- tetragonal NbBa4As4 in No. 137: r²SCAN+rVV10 electrons per atom (filled shells, Ba 5p) 6.0, band centre from the Fermi level (filled shells, Ba 5p) -14.27 eV, electrons per atom (filled shells, Nb 4d) 4.3, electrons per atom (filled shells, As 4s) 1.7, band centre from the Fermi level (filled shells, As 4s) -10.61 eV, electrons per atom (filled shells, As 4p) 4.5
- orthorhombic ZrBaNaF7 in No. 62: r²SCAN shifted to the HSE06 gap onset of direct absorption at 1 per μm 8.71 eV, calculated onset above band gap 0.14 eV, onset of direct absorption at 10 per μm 9.39 eV, direct absorption at 589 nm 0.00 per μm, efficiency of an ideal solar cell 0.5 μm thick by direct absorption 0.0 %
- hexagonal Ti2Zr3Sc in No. 189: DFT (r2SCAN) states at the Fermi level per eV per atom of its element (Sc 3d) 0.33, states at the Fermi level per eV per atom of its element (Zr 4d) 0.68, states at the Fermi level per eV per atom of its element (Ti 3d) 0.72
- orthorhombic Pd2GeO6 in No. 58: DFT (r2SCAN) mean electron effective mass 0.98 m_e
- LaAuS2 in Pc: r²SCAN+rVV10 hole mass (at 11° from [10−1]) 0.69 m_e, hole mass (along b) 1.3 m_e, hole mass (at 21° from the normal to the ab plane) 1.9 m_e
- cubic Mn2NiTe4 in No. 227: r²SCAN + SOC spin magnetisation 0.42 T
- WMn2B in Cmcm: DFT (r2SCAN) net magnetic moment 0.0 μB/atom
- Ba2AgAl3Ge4 in P-4m2: DFT (r2SCAN) permittivity at 633 nm (ε1) 6.9, permittivity at 633 nm (ε2) 22
- triclinic C11H16ClN3O6S2 in No. 2: hybrid DFT (HSE06) calculated least direct gap 4.22 eV, calculated band gap with spin-orbit coupling 4.22 eV
- monoclinic AlZnMg2 in No. 8: DFT (r2SCAN) resistivity times mean free path along worst axis 10.2 ×10⁻¹⁶ Ω m²
- tetragonal PtRh4La2Sb3 in No. 115: DFT (r2SCAN) electrons per atom (filled shells, Pt 5d) 9.1, band centre from the Fermi level (filled shells, Pt 5d) -2.94 eV, electrons per atom (filled shells, Sb 5s) 1.5, band centre from the Fermi level (filled shells, Sb 5s) -10.28 eV, electrons per atom (filled shells, Sb 5p) 3.3, band centre from the Fermi level (filled shells, Sb 5p) -3.97 eV
- monoclinic DyTb2Rb3O6 in No. 12: DFT (r2SCAN) electron mass (along a) 0.56 m_e, electron mass (along b) 0.56 m_e, electron mass (normal to the ab plane) 0.63 m_e
- cubic CdNaFr2F6 in No. 225: DFT (r2SCAN) Curie temperature 70 K, mean field temperature 371 K, Curie Weiss temperature 368 K, magnon bandwidth 2020 meV
- rhombohedral GdCsS2 in No. 166: r²SCAN+rVV10 bulk modulus 46 GPa
- triclinic Au2Ag5Pd3 in No. 2: DFT (r2SCAN) volume 17 Å³/atom
- monoclinic C12H14N6O in No. 9: r²SCAN+rVV10 electron mass (at 3° from [101]) 5.7 m_e, electron mass (along b) 9.2 m_e, electron mass (at 22° from c) 12 m_e
- triclinic HfTl4S4 in No. 2: r²SCAN+rVV10 distance to the next valence band 0.00 eV
- orthorhombic FeNbSi in No. 62: DFT (r2SCAN) field gradient Vzz (Nb) -1.77 ×10²¹ V/m², field gradient's asymmetry (Nb) 0.37, quadrupole coupling size (Nb) 13.7 MHz, highest NQR line (Nb) 2.26 MHz, field gradient Vzz (Fe) 0.28 ×10²¹ V/m², field gradient's asymmetry (Fe) 0.63
- triclinic UTl2Sb2S6 in No. 2, Sb-121 Moessbauer spectrometry: r²SCAN+rVV10 isomer shift against InSb (Sb) -5.94 mm/s, quadrupole coupling (Sb) 8.01 mm/s, field gradient Vzz (Sb) -18.3 ×10²¹ V/m², field gradient's asymmetry (Sb) 0.17
- hexagonal CeHBrCl in No. 187: r²SCAN+rVV10 largest spin moment within a sphere 0.93 μB
- orthorhombic LaPSe in No. 62: r²SCAN+rVV10 mean Bader basin volume (La) 20.9 Å³, mean Bader basin volume (P) 23.6 Å³, mean Bader basin volume (Se) 29.8 Å³
- trigonal SnScKBr6 in No. 163: r²SCAN+rVV10 volume 34 Å³/atom
- orthorhombic PtPdNb in No. 63: DFT (r2SCAN) resistivity times mean free path along worst axis 21.3 ×10⁻¹⁶ Ω m²
- 9R sodium: DFT (r2SCAN) plasma frequency 6.19 eV, rms Fermi velocity 11.1 ×10⁵ m/s, resistivity times mean free path 14.3 ×10⁻¹⁶ Ω m², lowest plasma frequency 6.19 eV, highest plasma frequency 6.21 eV, resistivity times mean free path along best axis 14.2 ×10⁻¹⁶ Ω m²; vs experimental value: Na (Im-3m): plasma energy = 5.7 eV (Drude fit to optical data)